[optB88-vdW] GeSi₂C₂Sn in Imm2, no. 44, -0.5% strain applied along the [010] axis: calculated bandgap energy = 0.00 eV
[HSE03] In₃NAsSb in P3m1, no. 156: calculated bandgap energy = 0.00 eV
[DFT-PBE] CoAg in P6₃/mmc, no. 194, FM ordering: calculated bandgap energy = 0.00 eV
[DFT (LDA)] Cd₂AsBr, two-dimensional structure: calculated bandgap energy = 0.00 eV
[DFT-PBEsol] CaH2GeO4 in I-42d, at 9 GPa: calculated bandgap energy = 4.47 eV
[revPBE] K₂TaNbO₆ in P4/mmm, no. 123: calculated bandgap energy = 1.66 eV [experiment: KTa0.5Nb0.5O3 (alloy): band gap 3.6 eV]
[DFT-PBE] Hf₂GeNbO₈ in Pmm2, no. 25, same cell size and shape as Hf₂ZrNbO₈: calculated bandgap energy = 0.00 eV
[HSE06@PBE] Al₂AsSb in P3m1, no. 156: calculated bandgap energy = 0.93 eV
[GW (G0W0@PBE)] LiInO₂ in P6₃/mmc, no. 194: calculated bandgap energy = 3.37 eV [experiment: LiInO2 (tetragonal, I41/amd): band gap 4.0 eV (powder, UV-vis diffuse reflectance)]
[DFT (LDA)] cubic HfO₂ in Fm-3m, no. 225: calculated bandgap energy = 3.62 eV [experiment: HfO2 (phase not stated): band gap 5.78 eV]
[HSE06@PBE] Zn₂SSe in P3m1, no. 156, -1.5% strain applied along the [11-20] axis: calculated bandgap energy = 2.42 eV
[WC] SiCO₄ in P2, no. 3: calculated bandgap energy = 6.47 eV
[GW (G0W0@PBE)] half-Heusler TiNiSn in F-43m, no. 216: calculated bandgap energy = 0.71 eV
[GW (G0W0@PBE)] HfZr₂TiO₈ in I-42m, no. 121, +1.6% strain applied along the [001] axis: calculated bandgap energy = 5.34 eV
[WC] BiScO₃ in Pnma, no. 62, uniaxial [100] strain of +3%, laterally clamped: calculated bandgap energy = 2.76 eV
[DFT-PBEsol] GaN in P6₃/mmc, no. 194: calculated bandgap energy = 1.00 eV [experiment: GaN (phase not stated): band gap 3.5 eV (direct, at low temperature)]